r2SCAN gives MgCdY6Al4 (P4/mmm) (2 + 2 superlattice) a calculated energy gap of 0.00 eV.

EV93 gives the magnesium zinc mercury arsenide Mg4ZnHgAs4 (P3m1, no. 156) (superlattice, 1/1 stacking) (remark: doubtful: the gap is so narrow that the bands may be inverted) an average electron effective mass of 0.20 mₑ.

As measured, Cu2GeSe3 (Imm2) has a density of 5.65 g/cm³ and a = 11.863, b = 3.954, c = 5.485 Å (powder XRD, on the paper's own axes). r2SCAN predicts that orthorhombic Cu2GeSe3 has a mass per unit volume of 5.599 g/cm^3, an average nearest-neighbor distance of 2.387 Å, a lattice constant a of 3.985 Å, a lattice constant b of 11.73 Å, a lattice constant c of 5.542 Å and a mean bond length at the Se site for 4-fold coordination of 2.413 Å.

PBEsol predicts that TiIrRh (P2/c) (2 + 2 superlattice) has a DOS within ~0.4 eV of EF of 0.688 states/eV per atom, a Hill shear modulus of 134.7 GPa, a polycrystalline Young's modulus (Hill) of 345.4 GPa, a ν_VRH of 0.282, a longitudinal wave speed cL in a polycrystal of 5.752 km/s and a transverse acoustic velocity vT in polycrystalline form of 3.171 km/s.

In experiments on CrTe2 (P-3m1), the saturation moment per atom is 0.5667 μB. r2SCAN+rVV10 gives 1T-CrTe2 a net magnetic moment μ of 0.86 Bohr magnetons per atom.

PET-OMat-S (machine-learned potential) predicts that the manganese ruthenium arsenide MnRuAs4 (P2/m, no. 10) has a volume per atom of 16.5 A^3/atom.

PET-OMAD-S (machine-learned potential) predicts that Cd2SiGeN4 (I-4, no. 82) (superlattice, 1/1 stacking) has a ΔEf of -0.39 eV per atom.

evGW0@PBEsol predicts that orthorhombic perovskite NbKO3 has a calculated energy gap of 4.02 eV.